{"formula": "orthorhombic CaNi₃Al₂", "sg": "#65", "case": "(010) facet, sites: 2", "xc": "the study of adsorption in the RPA (on RPBE's orbitals and structures)", "RPA energy of CO bound to a single surface atom minus that at its lowest-energy other site [eV]": 0.04}
{"formula": "rhombohedral HgIn₂Se₃", "sg": "#160", "xc": "HSE", "calculated minimum direct band gap [eV]": 0.07}
{"formula": "Ba2CoO4", "sg": "I4/mmm", "xc": "r²SCAN", "ρ [g cm⁻³]": 6.29, "formation energy with respect to competing phases [meV atom⁻¹]": 83, "cohesive energy Ec [eV atom⁻¹]": 5.09, "density of states at the Fermi energy [per eV per atom]": 0.10}
{"formula": "orthorhombic Ti₃BeP₂", "sg": "#62", "xc": "r2SCAN+rVV10", "mean atomic volume [Å^3/atom]": 13.1}
{"formula": "monoclinic Y₁₅WO₁₈(O₂)₇", "sg": "#8", "xc": "HSE", "calculated band gap Eg [eV]": 2.33}
{"formula": "monoclinic ZnTiNb₂O₈", "sg": "#15", "xc": "HSE", "calculated minimum direct band gap [eV]": 4.64, "calculated SOC-corrected band gap [eV]": 4.58, "ρ [g cm⁻³]": 5.37, "formation energy with respect to competing phases [meV atom⁻¹]": 11}
{"formula": "rhombohedral Sb₂SiS₄", "sg": "#166", "case": "(0001) facet", "xc": "r2SCAN+rVV10", "surface energy γ [J/m2]": 0.15}
{"formula": "tetragonal Rb₂CaH₄", "sg": "#139", "measured": "volume 21.57 Å³/atom (diffraction)", "xc": "r²SCAN", "mean atomic volume [Å^3/atom]": 21.2}
{"formula": "orthorhombic HfZr₅N₃", "sg": "#65", "case": "(391) facet", "xc": "r²SCAN", "surface energy γ [J/m2]": 2.24}
{"formula": "tetragonal Ag₂CdSiO₄", "sg": "#82", "xc": "HSE", "calculated minimum direct band gap [eV]": 2.22}
{"formula": "ZrAl3-type MgPd₃", "case": "Be interstitial", "xc": "r²SCAN", "Be binding energy (one added atom) [eV]": 0.89, "volume change on inserting one Be atom [Å^3]": 12.4, "M_tot(host cell + one Be atom) − M_tot(host cell) [Bohr magnetons]": 0.00}
{"formula": "Zn2GeTe4", "sg": "I-4", "xc": "the study of doping limits (r2SCAN+rVV10, against HSE06's band edges)", "lowest Fermi level attainable by p-type doping, referenced to the VBM [eV]": 0.03, "upper limit of the Fermi level under n-type doping, measured down from the CBM [eV]": -0.02}